DFT (PBE) predicts that O5SbTa (No. 9) has a heat of formation of -2.1 eV per atom. DFT-LDA gives B8ScY3 (No. 191) (remark: doubtful: it includes the strain energy of another functional's geometry) a heat of formation of -0.7 eV per atom. DFT-LDA gives C6Ge5Sn (No. 157) a heat of formation of 0.5 eV per atom. rev-vdW-DF2 predicts that a 2D sheet of 1T-S2Ta (1 layer) has a heat of formation of -1.1 eV per atom. r2SCAN+D3(BJ) predicts that Br2Cs2I4LiSb (No. 6) (remark: doubtful: it includes the strain energy of another functional's geometry) has a heat of formation of -1.4 eV per atom. PET-MAD-S 1.6 (machine-learned potential) predicts that ordered In0.75Ga0.25Sb0.25P0.75 (No. 160) has a heat of formation of -0.3 eV per atom. DFT (PBEsol) gives ordered CsCd0.5Hg0.5Cl3 (No. 225) a heat of formation of -1.4 eV per atom. PET-OMAD-S (machine-learned potential) gives BiPbRh (No. 46) a heat of formation of -0.1 eV per atom. r2SCAN meta-GGA gives IIn (No. 63) a heat of formation of -0.7 eV per atom. In the lab, it shows a formation enthalpy of -116.3 kJ/mol (298 K). PW91 gives ordered Ge0.5Si0.5O2 (No. 65) (remark: doubtful: it includes the strain energy of another functional's geometry) a heat of formation of -2.2 eV per atom. DFT (PBEsol) gives NaOSY (No. 156) a heat of formation of -2.0 eV per atom. MS2 gives Al6As5P (No. 8) (remark: doubtful: it includes the strain energy of another functional's geometry) a heat of formation of -0.6 eV per atom. DFT (PBE) predicts that Pb5S4Se3Sn2 (No. 44) has a heat of formation of -0.5 eV per atom. DFT-LDA gives GaS4Sb3Te2 (No. 8) (remark: doubtful: it includes the strain energy of another functional's geometry) a heat of formation of -0.3 eV per atom. DFT (PBEsol) predicts that Au4CoCuSn2 (No. 107) has a heat of formation of 0.1 eV per atom. revTPSS predicts that Sn2GeSe6 (C2/m) (remark: doubtful: it includes the strain energy of another functional's geometry) has a heat of formation of -0.3 eV per atom. PET-OMat-S (machine-learned potential) predicts that ordered Hf0.25Zr0.75N (No. 44) has a heat of formation of -1.8 eV per atom. DFT-LDA predicts that monoclinic CrF3K (remark: doubtful: it includes the strain energy of another functional's geometry) has a heat of formation of -2.6 eV per atom. r2SCAN+rVV10 gives Sn2PtS3Se3 (Cm) a heat of formation of -0.5 eV per atom. rev-vdW-DF2 gives MgPb7S8 (No. 10) a heat of formation of -0.8 eV per atom. DFT (PBEsol) predicts that N3NbTi2 (No. 139) has a heat of formation of -1.7 eV per atom. RPBE gives γ-CuTi-type AgTi (remark: doubtful: it includes the strain energy of another functional's geometry) a heat of formation of 0.0 eV per atom. Measurements on it find a formation enthalpy of -3.199 kJ/mol (powder, direct synthesis calorimetry). r2SCAN meta-GGA predicts that AlO6Y3 (No. 146) has a heat of formation of -3.7 eV per atom. DFT (PBEsol) predicts that Al4Ba (No. 139) (remark: doubtful: it includes the strain energy of another functional's geometry) has a heat of formation of -0.2 eV per atom. When it is measured, the formation enthalpy is -28 kcal/mol, or -0.243 eV/atom (298 K). DFT-LDA gives Bi2O2Se (No. 139) (remark: doubtful: it includes the strain energy of another functional's geometry) a heat of formation of -1.2 eV per atom. As measured, Bi2O2Se (I4/mmm) has a formation enthalpy of -0.9072 eV/atom (298 K, temperature dependence of measured decomposition pressure). MACE-MPA-0 (machine-learned potential) gives Ba2BiSbO4Cl2 (Amm2) a heat of formation of -2.2 eV per atom. DFT-LDA gives PdPt3S4 (No. 69) (remark: doubtful: it includes the strain energy of another functional's geometry) a heat of formation of -0.5 eV per atom. DFT-LDA predicts that AuCu2In2Ni (No. 156) (remark: doubtful: it includes the strain energy of another functional's geometry) has a heat of formation of 0.0 eV per atom. DFT-LDA gives ordered W0.5Mo0.5S0.5Te1.5 (No. 12) a heat of formation of -0.4 eV per atom. r2SCAN+rVV10 predicts that Ag3BiIn2O6 (No. 12) has a heat of formation of -1.1 eV per atom. PBE+D3 predicts that In3PSb2 (P3m1) (remark: doubtful: it includes the strain energy of another functional's geometry) has a heat of formation of -0.1 eV per atom. DFT (PBEsol) gives PSnSr (No. 129) a heat of formation of -0.8 eV per atom.